crystal & space group & theory & atomic volume [A^3/atom] & expt. \\
\hline
CsTaI6 & C2/c & r2SCAN+rVV10 & 40 & - \\
Ge$_{2}$MgSe$_{4}$Sn & No. 115 & r2SCAN+rVV10 & 23 & - \\
Si$_{3}$N$_{4}$ (trisilicon tetranitride) & No. 143 & r²SCAN & 10 & Si3N4 (P63/m): volume 10.42 Å³/atom (diffraction) \\
B$_{3}$C$_{5}$Li$_{4}$ & No. 25 & r²SCAN & 7 & - \\
Cd$_{6}$Nd$_{2}$S$_{9}$ & No. 162 & r²SCAN & 26 & - \\
AgAu$_{2}$KNa$_{2}$Se$_{3}$ & No. 12 & r2SCANh & 28 & - \\
Al$_{4}$GaN$_{5}$ & No. 119 & HSE & 11 & - \\
GeO$_{4}$Ti & No. 13 & r²SCAN & 10 & - \\
Bi$_{2}$FeNb$_{3}$O$_{12}$ & No. 7 & r2SCAN+U & 13 & - \\
GeIn$_{4}$Na$_{16}$Te$_{12}$ & No. 197 & HSE & 30 & - \\
DyGa$_{3}$ & No. 166 & r²SCAN & 19 & DyGa3 (Pm-3m): volume 19.48 Å³/atom (diffraction) \\
chalcopyrite copper thiogallate & - & r²SCAN & 19 & volume 18.72 Å³/atom (diffraction) \\
HoVB4 & Cmmm & r²SCAN & 10 & - \\
BeGeHf$_{2}$Te & No. 187 & r2SCAN+rVV10 & 18 & - \\
CoPd3 & Pm-3m & r²SCAN & 14 & - \\
Mg4Sb2Te & R-3m & vdW-DF-cx & 26 & - \\
Re6CN & P-6m2 & r²SCAN & 12 & - \\
SnWMo2O8 & C2/m & r²SCAN & 11 & - \\
Y3Ta3OsIr4PtSb6 & Pmm2 & r²SCAN & 21 & - \\
Al3CrO6 & R3 & r2SCAN+U & 9 & - \\
P$_{2}$S$_{4}$SrY$_{5}$ & No. 164 & r²SCAN & 23 & - \\
As$_{4}$Cd & No. 92 & r2SCAN+rVV10 & 24 & - \\
As$_{2}$GePb & No. 122 & HSE06+D3 & 24 & - \\
N$_{2}$Si & No. 187 & r²SCAN & 8 & - \\
AlC$_{3}$NSi$_{3}$ & No. 160 & r2SCAN+rVV10 & 10 & - \\
Al$_{2}$Se$_{3}$ (dialuminum triselenide) & No. 167 & r²SCAN & 20 & Al2Se3 (Cc): volume 24.63 Å³/atom (diffraction) \\
AgGe$_{2}$O$_{12}$Sc$_{2}$Sr$_{2}$V & No. 73 & r²SCAN & 13 & - \\
C$_{3}$CoN$_{3}$Sr$_{3}$ & No. 176 & r²SCAN & 18 & - \\
YZrSi2O3N3 & Cc & r²SCAN & 12 & - \\
GeHgTe & No. 156 & r2SCAN+rVV10 & 27 & - \\
BiClHgO$_{2}$ & No. 62 & r2SCAN+rVV10 & 21 & - \\
O$_{24}$Pb$_{3}$SnTi$_{4}$W$_{4}$ & No. 1 & r²SCAN & 12 & - \\